alpha-cristobalite SiO2 (P43212) | LDA | lattice parameter a: 4.957 Å | unit cell dimension c: 6.885 Å [measured: a = 4.972, c = 6.922 Å (single crystal, 295 K, single-crystal X-ray diffraction)]
HfTi2Nb3N6 (Pmm2) | r2SCAN | average volume per atom: 11 Å3/atom
Ge2TeSe (Pmc21), sheet, 2 layers | LDA (remark: doubtful: the cells may differ in a second way, such as a distortion that only some of them made, so their differences needn't come from the stated change) | harmonic average of the effective mass of holes over crystal directions: 0.197 m_0
FeCoNi2 intermetallic (No. 99) | MEAM (force field) | bulk modulus B0: 192 GPa
NiAl2 intermetallic (No. 164) | LDA | average volume per atom: 13 Å3/atom
PtPdSi (I-4m2) | PBE | density of states within about 0.4 eV of the Fermi energy: 0.418 states/eV per atom
silicon disulfide (SiS2) (No. 14), free-standing 2D crystal, 1-layer-thick film | PBEsol+D3 | ionisation energy: 6.5 eV
lithium silver fluoride LiAgF4 (No. 14), (001) slab, 12.1 Å thin film | PBEsol | ionisation energy: 8.4 eV